Calculations on TiV3N4 (space group Pm-3m) with LDA (remark: doubtful: the cell and its end members may not have kept one structure) yield an energy of mixing from TiN and VN in the Fm-3m structure of 4.668 meV/atom.
With r²SCAN, we obtain for a (110) film of GdCrO4 (about 10 Å thick, with Se for the outermost O) (remark: doubtful) a magnetic moment of 1.11 μB/atom.
Calculations on an As_Se center (site 2 of 3) in TiMoSe₃Te (space group P3m1) (1 in 12) with r²SCAN yield a density of states within about 0.4 eV of the Fermi level of 0.445 states/eV per atom.
Calculations on a Sr_Ba center in BaPtGa₂ (space group R3̄m) (1 in 8) with r2SCAN+SOC (remark: doubtful: it includes the strain energy of another functional's geometry) yield a substitution energy of 0.07 eV.
Calculations on ordered Si₀.₅Ge₀.₅ (space group P3m1) with r²SCAN yield a lattice constant a of 7.851 Å and a lattice constant c of 9.592 Å.
Calculations on a (101)-oriented Ca₄InSb surface (space group P4/mmm) (4.3 Å film) with PBEsol yield a computed smallest direct gap of 0.227 eV.
With r²SCAN, we obtain for a (110)-oriented Ce₂Ru₂Al surface (space group Cmce) (10.1 Å film) a work function of 3.18 eV.
Calculations on Ti3ZnN (space group P63/mmc) with r²SCAN yield a lattice constant a of 5.682 Å and a lattice constant c of 4.878 Å.
With PBEsol, we obtain for a Sn_As center (site 2 of 6) in In₆GaPAs₆ (space group Cm) (1 in 18) a substitution energy of 1.33 eV.
Calculations on AlInGa6Te4Se4 (space group P1) with LDA yield a hole mass (harmonic mean over directions) of 0.310 m_e.
With r2SCAN+SOC, we obtain for a (0001)-oriented V₄Mo surface (space group R3̄m) (4.3 Å film) a surface energy of 2.99 J/m2.
With HSE06, we obtain for a neutral V_Al center (site 3 of 3) in Rh₄PtAl₅ (space group P4/mmm) (40-atom cell) a density of states within about 0.4 eV of the Fermi level of 0.224 states/eV per atom.
Calculations on a neutral V_Te center in K₅AuO₂Te (space group P4/mmm) (36-atom cell, from the pure elements) with r²SCAN yield a formation energy of 4.36 eV.
Calculations on a (112̄0)-oriented ordered Mg₀.₄Cd₀.₂Zn₀.₄Se surface (space group R3m) (8.2 Å film) with HLE16 yield a computed band gap of 3.07 eV.
With r2SCAN+rVV10, we obtain for a neutral Ti vacancy (8-fold site) in Ti5Co3 (space group P63/mcm) (32-atom cell) a density of states within about 0.4 eV of the Fermi level of 1.021 states/eV per atom.
Calculations on the (100) surface of CsCo2S2 (space group I4/mmm) (7.4 Å film) with r²SCAN (remark: doubtful) yield a work function of 3.19 eV.
With r²SCAN, we obtain for a P_O center (site 3 of 3) in NaCr₃O₈ (space group C2/m) (1 in 24) a net spin moment of the cell of 10 μB and a largest spin moment on one atom of 2.412 μB.
Calculations on a neutral B interstitial in MnFe3N4 (space group I-42m) (32-atom cell) with TASK yield a density of states within about 0.4 eV of the Fermi level of 0.561 states/eV per atom.
Calculations on RbCdBiBr2Cl4 (space group C2) with r²SCAN yield a formation energy of -1.43 eV/atom.
With HSE06, we obtain for a Si_Ga center (site 2 of 3) in ordered In₀.₅Ga₀.₅N (space group Pm) (1 in 6) a computed widest gap near the Fermi level of 0.949 eV and a computed gap between filled and empty levels of 0.000 eV. When In0.5Ga0.5N (alloy, wurtzite, P63mc) is measured, the band gap is 1.75 eV (film, 295 K, optical absorption).
With HSE06+D3, we obtain for CaBiBS4 (space group C2/m) a volume of 23.4 Å³/atom.
Calculations on a (110)-oriented ordered TiIn₀.₈Ga₀.₂ surface (space group P4/mmm) (8.3 Å film) with HSE06 yield a density of states within about 0.2 eV of the Fermi level of 0.750 states/eV per atom.
Calculations on a (110)-oriented MoO₂ surface (space group Fm3̄m) (8.7 Å film) with HISS yield an ionization potential of 5.57 eV.
Calculations on the (100) surface of MnTiO3 (space group Pnma) (10.6 Å film) with r²SCAN (remark: not the ground state) yield a surface energy of 1.12 J/m2.